First-principles data

compound & space group & case & functional & remark & result & lab value \\
\hline
Ag2MgGeS4 & I-4 & elements: metals & DFT (r2SCAN) & - & formation energy E$_f$ of the most favorable swap defect between two different elements 0.36 eV & - \\
GeHfTe$_3$ & Pnma, orthorhombic & - & r2SCAN+rVV10 & - & incompressibility 22 GPa & - \\
Al$_3$GaN$_4$ & Pm, monoclinic & - & PBE0 & - & calculated energy gap 5.67 eV & Al0.75Ga0.25N (alloy, wurtzite, P63mc): band gap = 5.25 eV (film, 300 K, deep-UV photoluminescence) \\
Mo$_2$Nb$_2$W$_3$ & R-3m, rhombohedral & - & r2SCAN, from the Fermi surface & - & average Drude plasma frequency 6.51 eV & - \\
FeO$_6$Sr$_2$Ta & C2/m, monoclinic & (11-1)-oriented surface & band alignment (HSE06, as a correction to r2SCAN+rVV10) & from the mean of two faces 2.4 eV apart; about 1.3 eV less on a face of like energy & conduction-band discontinuity with respect to InP (HSE06 hybrid functional, lowest-energy surface) 1.99 eV & - \\
As$_8$CuS$_7$Si$_8$ & P1, triclinic & - & r2SCAN+rVV10 & - & net magnetization 0.00 Bohr magnetons per atom & - \\
Cd5Al2Te8 & I-4m2 & - & DD-r2SCANH with spin-orbit coupling & - & calculated energy gap 2.05 eV & - \\
AlPd$_2$Sr & Pnma, orthorhombic & - & DFT (r2SCAN) & - & volumetric mass density 6.70 g/cm³; E$_{hull}$ (compound itself excluded from the hull) 72 meV atom⁻¹; energy of cohesion 4.12 eV atom⁻¹; density of states at the Fermi level 0.43 per eV per atom & - \\